Within DFT (r2SCAN), rubidium hexafluoroplumbate(IV) (space group P31c) (remark: without LO-TO splitting) is found to have a highest zone-center phonon frequency of 509 cm⁻¹. PbCN2 (space group Pnma) was studied in r2SCAN+rVV10 (remark: without LO-TO splitting), where its highest zone-center phonon frequency equals 2011 cm⁻¹. Within DFT (r2SCAN), ScNa3Br6 (space group P-31c) (remark: without LO-TO splitting) is found to have a highest zone-center phonon frequency of 287 cm⁻¹. Within DFT (r2SCAN), ZrTiO4 (space group Pc) (remark: without LO-TO splitting) is found to have a highest zone-center phonon frequency of 781 cm⁻¹. Experiment gives ZrTiO4 (zirconium titanate, Zr/Ti disordered, Pbcn) a highest zone-centre phonon of 790 cm⁻¹ (powder, Raman spectroscopy). Cs2TeI6 (space group Fm-3m) was studied in r2SCAN+rVV10 (remark: without LO-TO splitting), where its highest zone-center phonon frequency equals 160 cm⁻¹. Rb2NaGaF6 (space group Fm-3m) was studied in DFT (r2SCAN) (remark: without LO-TO splitting), where its highest zone-center phonon frequency equals 531 cm⁻¹. Within r2SCAN+rVV10, HgInTeCl3 (space group P21/m) (remark: without LO-TO splitting) is found to have a highest zone-center phonon frequency of 272 cm⁻¹. AuGeSb2Se5 (space group P2/m) was studied in r2SCAN+rVV10 (remark: without LO-TO splitting), where its highest zone-center phonon frequency equals 241 cm⁻¹. Within hybrid DFT (HSE06), CsBrO3 (space group R3m) (remark: without LO-TO splitting) is found to have a highest zone-center phonon frequency of 847 cm⁻¹. LiRaCl3 (space group R-3c) was studied in DFT-PBEsol (remark: without LO-TO splitting), where its highest zone-center phonon frequency equals 326 cm⁻¹. Within DFT (r2SCAN), Ta2SrLi2O7 (space group I4/mmm) (remark: without LO-TO splitting) is found to have a highest zone-center phonon frequency of 788 cm⁻¹. Within DFT-PBEsol, MgLiF3 (space group P2_1/c) (remark: without LO-TO splitting) is found to have a highest zone-center phonon frequency of 596 cm⁻¹.